monoclinic ZnBeHgCdS₄ (space group Cm, no. 8) / DFT-r2SCAN / mean nearest-neighbour (NN) distance of zinc for a coordination number of 4 2.393 angstrom / mean nearest-neighbour (NN) distance of beryllium for a coordination number of 4 2.202 angstrom
indium phosphide (InP), (110) surface plane, 10.5 Å thin film / revTPSS / electron affinity 4.07 eV; vs experimental value: electron affinity = 4.4 eV ((110) face, derived from the photoelectric threshold)